At the r2SCAN+rVV10 level, TiSi6(BH4)4F24 (R3) shows a theoretical band gap of 4.50 eV.
At the r2SCANh level, Sn7PbZn16Si8P32 (I-4, #82) shows a theoretical band gap of 1.72 eV.
At the r2SCAN+rVV10 level, Sn2TeI2 (R-3m, #166) shows a theoretical band gap of 1.04 eV.
At the r²SCAN level, Zn3BiBa5KGe5O21 (P21, #4) shows a theoretical band gap of 1.15 eV.
At the r2SCAN+rVV10 level, Mg8Hg7RhSe8S8 (R3m) shows a theoretical band gap of 0.46 eV.
At the r²SCAN level, Nb6K4O13 (I4/mmm, #139) shows a theoretical band gap of 0.00 eV.
According to r2SCAN+rVV10, Bi6Pb5Ti9Cs2 (R3m, #160) has a theoretical band gap of 0.00 eV.
At the r²SCAN level, NiS (Cmcm, #63) shows a theoretical band gap of 0.00 eV. Experimentally, NiS (hexagonal NiAs-type, low-temperature phase, P63/mmc) has a band gap of 0.15 eV (single crystal, optical reflectivity).
At the HSE level, AlBeCdAgS4 (I-4, #82) shows a theoretical band gap of 3.16 eV.
According to r2SCAN+rVV10, Na4P2Se6 (P-1, #2) has a theoretical band gap of 2.21 eV.
At the HSE level, PdCd16Te16 (I-43m, #217) shows a theoretical band gap of 1.19 eV.
According to r²SCAN, Co4YB2C (Cmmm, #65) has a theoretical band gap of 0.00 eV.
According to r²SCAN, ordered BeGa1.25Al0.75O4 (P-1, #2) has a theoretical band gap of 5.14 eV.
At the DD-r2SCANH with spin-orbit coupling level, Al2CaSr2N4 (C2/c, #15) shows a theoretical band gap of 3.89 eV.
At the HSE level, TiBaF6 (R-3m, #166) shows a theoretical band gap of 6.72 eV.
At the HSE level, In2Bi2Lu2S9 (P21/m, #11) shows a theoretical band gap of 2.59 eV.
At the HSE level, AlLiSiTe4 (I-4, #82) shows a theoretical band gap of 1.97 eV.
According to HSE, RhGe (Pnma) has a theoretical band gap of 0.00 eV. In the lab, it shows a band gap of 0 eV (B31 (MnP type), a metal, no gap).
According to HSE, BeZnS2 (I-42d, #122) has a theoretical band gap of 4.12 eV.
According to r²SCAN, Bi11NdSbOSe7 (Cm, #8) (remark: 4f levels left out) has a theoretical band gap of 0.00 eV.
At the HSE level, paraelectric NbLiO3 shows a theoretical band gap of 3.94 eV. Measurements on NbLiO3 (R3c) find a band gap of 4.0 eV (approximate).
According to r2SCANh, Sn15MoGe16Si31As (P1, #1) has a theoretical band gap of 0.60 eV.
According to G0W0 with spin-orbit coupling, As2O3 (P21, #4) has a theoretical band gap of 5.34 eV. In experiments on As2O3 (monoclinic, P21/c), the band gap is 4.0 eV.
According to r²SCAN, In5Zn3Sr2 (Ibam, #72) has a theoretical band gap of 0.00 eV.
At the r²SCAN level, Zn2Ba4O (P4/nmm, #129) shows a theoretical band gap of 0.00 eV.
At the r2SCAN+rVV10 level, MgIn3As3Te (C2/m) shows a theoretical band gap of 0.00 eV.
At the HSE level, TiNF (Pmmn, #59) shows a theoretical band gap of 1.73 eV.
According to HSE, Y2I2Cl (C2/m) has a theoretical band gap of 0.92 eV.
According to HSE, Cs2TeBrClF4 (P-1) has a theoretical band gap of 4.75 eV.
At the r²SCAN level, TaSc4C4Br (P63/mmc, #194) shows a theoretical band gap of 0.00 eV.
At the DD-r2SCANH with spin-orbit coupling level, Ca2Ag2Bi2Ge2O2H2S7 (P21/m, #11) shows a theoretical band gap of 0.94 eV.
According to DD-r2SCANH with spin-orbit coupling, BiBO3 (P21/c) has a theoretical band gap of 4.55 eV.